Computed values

According to DFT (PBEsol), MoCr$_{3}$ (#65) (uniaxially strained by +3% along [010]) has a V/N of 12 Å^3/atom.
At the SevenNet-0 (machine-learned potential) level, LaYCu$_{2}$O$_{4}$ (#12) shows a V/N of 17 Å^3/atom.
According to DFT (PBE), Ba$_{3}$Pb$_{3}$Ta$_{4}$S$_{16}$ (#12) has a V/N of 29 Å^3/atom.
At the DFT (PBE) level, CuPt$_{2}$FeO$_{4}$ (#12) (ε$_{biax}$ = +1.5% in the (010) plane) shows a V/N of 11 Å^3/atom.
At the CHGNet 0.3.0 (machine-learned potential) level, B1 yttrium monoantimonide shows a V/N of 30 Å^3/atom. In the lab, it shows a volume of 29.28 Å³/atom (diffraction).
At the MACE-MPA-0 (machine-learned potential) level, Ru$_{3}$Co$_{5}$Si$_{8}$ (#8) shows a V/N of 12 Å^3/atom.
At the PET-OMAD-S (machine-learned potential) level, Ta$_{4}$NbVN$_{6}$ (#174) (2.5 GPa) shows a V/N of 11 Å^3/atom.
According to SevenNet-l3i5 (machine-learned potential), B$_{2}$AsN (#160) has a V/N of 10 Å^3/atom.
At the GFN1-xTB (tight binding) level, germanium (Ge) shows a V/N of 24 Å^3/atom. Measurements on it find a volume of 22.63 Å³/atom (diffraction).
According to DFT (PBEsol), InGa$_{4}$BN$_{6}$ (#156) has a V/N of 11 Å^3/atom.
At the PET-MAD-S 1.6 (machine-learned potential) level, CdPbZr2S6 (Pmm2) shows a V/N of 26 Å^3/atom.
At the GFN1-xTB (tight binding) level, silicon dicarbide (SiC$_{2}$) (#164) shows a V/N of 9 Å^3/atom.